EAM (force field) gives Zr2TaCu3 (P4/mmm, tetragonal) a volume of 16 Å^3/atom. MACE-MPA-0 (machine-learned potential) gives Mo4Fe (I4/m, tetragonal) a volume of 15 Å^3/atom. r2SCAN+D3(BJ) gives C8H6Te2 (P21/c, monoclinic) a volume of 13 Å^3/atom. r2SCAN+D3(BJ) predicts that TiMo2S8 (P-3m1) (at 3 GPa) (remark: doubtful: the cell's symmetry or starting geometry may have kept it from a lower structure) has a volume of 19 Å^3/atom. r2SCAN meta-GGA predicts that YNi3B2 (P6/mmm, hexagonal) has a volume of 11 Å^3/atom. DFT (PBEsol) predicts that PtAlO4 (Pmmm, orthorhombic) has a volume of 10 Å^3/atom. r2SCAN meta-GGA gives TiHf2VO8 (C222, orthorhombic) a volume of 13 Å^3/atom. PET-OMat-S+D3(BJ) (machine-learned potential) predicts that Ag3PSe4 (Pmn21, orthorhombic) has a volume of 24 Å^3/atom. PET-MAD-S 1.6 (machine-learned potential) gives lanthanum yttriate (R-3, rhombohedral) a volume of 16 Å^3/atom. r2SCAN+D3(BJ) predicts that KOsOBr4 (C2/m, monoclinic) (uniaxial strain ε = -1.6% along [001]) has a volume of 25 Å^3/atom. r2SCAN+D4 gives C7H5NS5 (P-1, triclinic) a volume of 14 Å^3/atom. PET-OMat-S (machine-learned potential) predicts that strontium nitride chloride (R-3m, rhombohedral) has a volume of 24 Å^3/atom. In experiments on it, the volume is 22.81 Å³/atom (diffraction). r2SCAN+rVV10 predicts that C2H6Br5SeTa (Cmc21) has a volume of 20 Å^3/atom. r2SCAN meta-GGA predicts that Co3Ga2Al (I4/mmm, tetragonal) (I4/mmm atomic arrangement with 67% mixed pairs) has a volume of 11 Å^3/atom. DFT (PBEsol) gives YGa3N4 (Pmm2) a volume of 13 Å^3/atom. PET-OMat-S (machine-learned potential) predicts that Ni2Cu4Al9 (P-3m1) (at 10 GPa) has a volume of 13 Å^3/atom. GFN1-xTB (tight binding) gives In3Ga4BAs8 (P3m1, trigonal) a volume of 23 Å^3/atom. r2SCAN+D3(BJ) predicts that C5H12O4 (I-4, tetragonal) (at 8 GPa) has a volume of 6 Å^3/atom. In experiments on C5H12O4 (I-4) at ambient pressure, the volume is 7.49 Å³/atom (15 K, diffraction). SOGGA gives CoPt7 (I4/mmm, tetragonal) (+0.8% equibiaxial strain in (001)) a volume of 14 Å^3/atom. DFT (PBEsol) gives neodymium disulfide (P21/c, monoclinic) a volume of 21 Å^3/atom. Experimentally, NdS2 (P4/nmm) has a volume of 21.65 Å³/atom (diffraction). r2SCAN meta-GGA predicts that Ir3Co4Ag (Cm, monoclinic) has a volume of 13 Å^3/atom. r2SCAN+D3(BJ) predicts that As8Te3 (R-3m) has a volume of 24 Å^3/atom. r2SCAN meta-GGA predicts that La2ZrO2 (I4/mmm, tetragonal) has a volume of 26 Å^3/atom. DFT (PBEsol) predicts that SmNaO2 (R-3m, rhombohedral) has a volume of 18 Å^3/atom. BEEF-vdW predicts that CdZn4Se4Te (R3m) (+2% biaxial strain in the (0001) plane) has a volume of 27 Å^3/atom. PET-OMAD-S+D3(BJ) (machine-learned potential) gives C14H12O8S4 (P-1, triclinic) (at 4.5 GPa) a volume of 9 Å^3/atom. Experimentally, C14H12O8S4 (P-1) at ambient pressure has a volume of 11.43 Å³/atom (100 K, diffraction). SevenNet-0 (machine-learned potential) predicts that MnCr2SnO6 (R3, rhombohedral) has a volume of 11 Å^3/atom. TM predicts that RhNiP (P4/nmm, tetragonal) has a volume of 12 Å^3/atom. PET-OMAD-S+D3(BJ) (machine-learned potential) predicts that C3H12InN (R3m) has a volume of 10 Å^3/atom. DFT (PBEsol) gives Mo3S4 (R-3, rhombohedral) a volume of 19 Å^3/atom. Experiment gives it a volume of 18.99 Å³/atom (diffraction). PET-MAD-S 1.6 (machine-learned potential) gives Zr2C3 (Cmcm, orthorhombic) a volume of 12 Å^3/atom. DFT (PBEsol) predicts that RuIr8 (I4/mmm, tetragonal) (uniaxial strain ε = +1.5% along [100]) has a volume of 14 Å^3/atom.